Calculated properties

Formula, Symmetry, System, Method, Remark, Volume [Å³/atom], measured
SnPbO₃, I4/m, at 5 GPa, PET-MAD-S 1.6 (machine-learned potential), -, 15.3, SnPbO3 (Fd-3m) at ambient pressure: volume 15.39 Å³/atom (diffraction)
IrRuNb₂O₈, Imm2, +0.5% biaxial strain in the (001) plane, MACE-MPA-0 (machine-learned potential), -, 11.7, -
Nb₂TaC, Cmmm, -, PET-OMat-S (machine-learned potential), -, 15.5, -
TiNb11, Cmmm, -2% uniaxial strain along [100], DFT (r2SCAN), -, 17.9, -
TaS2, P42/mnm, -, rVV10, -, 20.7, TaS2 (Fmm2): volume 35.06 Å³/atom (diffraction)
ordered CuGa₀.₅Al₀.₅O₂, P3̄m1, +0.8% biaxial strain in the (0001) plane, DFT (LDA), -, 10.3, -
Al₃Co₂Fe, I4/mmm, -, DFT-PBEsol, -, 11.3, -
YAu₅S₄, P1̄, -, DFT-PBEsol, -, 21.3, -
ordered CrSCl₀.₅I₀.₅, Pmm2, -, rev-vdW-DF2, -, 22.5, -
WSi₂, Pnma, +0.8% biaxial strain in the (001) plane, DFT (r2SCAN), -, 14.3, unstrained WSi2 (I4/mmm): volume 13.48 Å³/atom (diffraction)
Au₃YbB₂, P6/mmm, -, DFT-PBEsol, -, 15.0, -
Cd4Hg2SeTe5, Cm, at 3 GPa, PET-OMat-S (machine-learned potential), -, 33.0, -
infinite-layer CuSrO₂, P4/mmm, -, MS-B86bl, -, 13.7, -
Bi₂SnBa, Cmcm, -, DFT-PBEsol, -, 33.6, -
PtTaSi, Pnma, -, DFT-PBEsol, -, 14.9, -
PtHf₃Se₈, P1, -, SevenNet-l3i5+D3(BJ) (machine-learned potential), -, 23.1, -
C₂H₆O₆, P2₁/c, at 3 GPa, PET-MAD-S 1.6+D3(BJ) (machine-learned potential), -, 7.2, "C2H6O6 (P21/c) at ambient pressure: volume 8.73 Å³/atom (100 K, diffraction)"
C₆H₆In₂F₂O₄, P1̄, at 1 GPa, r²SCAN+D3(BJ)-ATM, -, 10.3, -
AlTi₃Zr₃Hf, P3m1, -, DFT-PBEsol, -, 19.3, -
Sc₆SiC₂I₆, C2/m, -, r²SCAN+D3(BJ), -, 24.8, -
RuTa₅, C2/m, -1.5% biaxial strain in the (001) plane, MACE-MPA-0 (machine-learned potential), -, 17.2, -
GaInS₃, P6₁, -, DFT-PBEsol, -, 23.2, -
ZnPbTe2, P4/mmm, -, WC, -, 28.5, -
Ag3Zn6Ga2BO12, I222, -, CHGNet 0.3.0 (machine-learned potential), -, 12.3, -
PI₅, P4/nmm, -, rev-vdW-DF2, -, 38.6, -
SnPt₂U, P6₃/mmc, +0.8% biaxial strain in the (0001) plane, hybrid DFT (HSE06), doubtful, 22.0, -
BaSn2Te3, P-3m1, -, DFT (r2SCAN), -, 36.3, -
Sr6AgPt, P3, -, DFT-PBEsol, -, 42.8, -
SnSc₂MgO, P4/mmm, -, mBEEF, -, 19.6, -
Sc2Sn2O7, C2/m, -, LAK, -, 14.7, -
In₅NiY₃, P6̄2m, -, r²SCAN-L, -, 23.6, -
Xe, P6₃/mmc, -, PET-OMAD-S+D3(BJ) (machine-learned potential), -, 55.1, -